DFT results

hexagonal-diamond germanium by DFT-PBE (remark: without LO-TO splitting) → highest optical phonon frequency at Γ 278 cm⁻¹; vs lab value: highest zone-centre phonon = 299 cm⁻¹ (4-layer polytype, powder, Raman)
YAu2 (I4/mmm) by DFT-r2SCAN (remark: without LO-TO splitting) → highest optical phonon frequency at Γ 167 cm⁻¹
CdHgI4 (P-4m2), biaxially strained by -0.75% in the (001) plane by PBE+D3(BJ) (remark: without LO-TO splitting) → highest optical phonon frequency at Γ 162 cm⁻¹
K2NaInAs2 (Ibam) by r2SCAN+D3(BJ) (remark: without LO-TO splitting) → highest optical phonon frequency at Γ 218 cm⁻¹
L12 PdNi3 by DFT-PBE (remark: without LO-TO splitting) → highest optical phonon frequency at Γ 257 cm⁻¹
Si3Ge2Sn (Imm2) by GFN1-xTB (tight binding) (remark: without LO-TO splitting) → highest optical phonon frequency at Γ 418 cm⁻¹
Sc2AlN3 (I4/mmm), +2% uniaxial strain parallel to [110] by DFT-r2SCAN (remark: without LO-TO splitting) → highest optical phonon frequency at Γ 744 cm⁻¹
SrAl4 (I4/mmm), +1.6% biaxial strain in the (100) plane by DFT-r2SCAN (remark: without LO-TO splitting) → highest optical phonon frequency at Γ 350 cm⁻¹
MgCdHg3Se5 (Imm2) by DFT-r2SCAN (remark: without LO-TO splitting) → highest optical phonon frequency at Γ 288 cm⁻¹
hcp Pd (P63/mmc) by SevenNet-0 (machine-learned potential) (remark: without LO-TO splitting) → highest optical phonon frequency at Γ 167 cm⁻¹
W2MoS6 (P3m1), biaxially strained by -3% in the (0001) plane by rVV10 (remark: without LO-TO splitting) → highest optical phonon frequency at Γ 457 cm⁻¹
ScAlN2 (P4/mmm), at 9 GPa by DFT-PBE (remark: without LO-TO splitting) → highest optical phonon frequency at Γ 653 cm⁻¹